triclinic As2Cu3O8 (P-1)
functional: r2SCAN+U
maximum atomic magnetic moment μ_max: 0.74 Bohr magnetons
magnetization: 0.00 T
magnetic energy difference ΔE = E_other − EFM (lowest-energy other order): -13 meV per magnetic atom

monoclinic Bi3S6Y (P21/m)
functional: r2SCAN+rVV10
shear modulus: 19 GPa
elastic modulus: 50 GPa

orthorhombic PSbSnZn (I212121)
functional: HSE06 hybrid DFT
calculated lowest direct bandgap: 0.51 eV

CuHgS2 (I-42d)
functional: HSE06 hybrid DFT
E_f: -0.1 eV atom⁻¹

cubic pyrochlore Ca2O7Ta2
functional: HSE06 hybrid DFT
volume per atom: 13 Å3/atom
lab value: volume = 12.67 Å³/atom (diffraction)

monoclinic BGa7N8 (Cm)
functional: r2SCAN meta-GGA
volume per atom: 11 Å3/atom

La2NiRhO6 (P21/c)
functional: r2SCAN with the gap of HSE06, with independent particles
thin-film extinction coefficient (k) at λ = 193 nm: 0.87
film refractive index at 193 nm: 2.11
thickness for OD 3 at 193 nm: 120 nm

CuAu-I ordered In0.5Ga0.5As
functional: the Wannier-Mott model (on r2SCAN's masses and permittivity)
remark: by the Wannier-Mott model
calculated exciton binding energy Eb accounted for in the optical band gap: 0.00 eV